Calculated properties

Calculations on orthorhombic SnWO4 (+2.4% biaxial strain in the (010) plane) with r²SCAN yield a theoretical direct band gap of 1.749 eV. Experiment gives unstrained SnWO4 (β, P213) an optical gap of 2.91 eV (powder, microcubes). Calculations on Ga3P2Sb [#119] with GW (G₀W₀@PBEsol) yield a theoretical direct band gap of 1.140 eV. As measured, Ga3P2Sb (alloy, F-43m) has a band gap of 1.65 eV (film). Calculations on wurtzite GaN [#186] (-1% uniaxial strain along [1-100]) with PBE0@PBE yield a theoretical direct band gap of 3.850 eV. In experiments on unstrained GaN (wurtzite, P63mc), the band gap is 3.5 eV. With HSE06@PBE, we obtain for Pb4Zn2SeTe5 [Pm] (-0.8% biaxial strain in the (010) plane) a theoretical direct band gap of 1.363 eV. Calculations on LiGaAsCl [I212121] with r²SCAN yield a theoretical direct band gap of 1.462 eV. Calculations on 2H-WSe2 with PBE0@PBE yield a theoretical direct band gap of 2.811 eV. Experimentally, it has a smallest direct gap of 1.73 eV (2H). With HSE06@PBE, we obtain for B4N3P [#166] (+3% shear strain between [1-100] and [11-20]) a theoretical direct band gap of 3.865 eV. With HSE06@PBE, we obtain for BiAgO2 [#12] a theoretical direct band gap of 3.011 eV. Calculations on Al3ScN4 [#156] (at 4 GPa) with GW (G₀W₀@PBE) yield a theoretical direct band gap of 4.465 eV. With PBE0@PBE, we obtain for Zn5MgS6 [#8] (at 2 GPa) a theoretical direct band gap of 4.199 eV. Calculations on In2AlN3 [P3m1] with GGA-PBE yield a theoretical direct band gap of 0.182 eV. Calculations on cubic perovskite TiPbO3 with PBE0 yield a theoretical direct band gap of 3.456 eV. Calculations on BiYNaI [#123] (on the lattice of NaLaBiI) with r²SCAN+rVV10 yield a theoretical direct band gap of 0.280 eV. With HSE06@PBE, we obtain for ZnSiN2 [#156] (+1.5% biaxial strain in the (0001) plane, other dimensions held) a theoretical direct band gap of 2.063 eV. With GGA-PBE, we obtain for ZrHfSiO6 [#156] (on the lattice of HfZrTiO6) a theoretical direct band gap of 2.503 eV. With HSE06@PBE, we obtain for ZrPbO3 [#38] (-3% biaxial strain in the (100) plane) a theoretical direct band gap of 3.720 eV.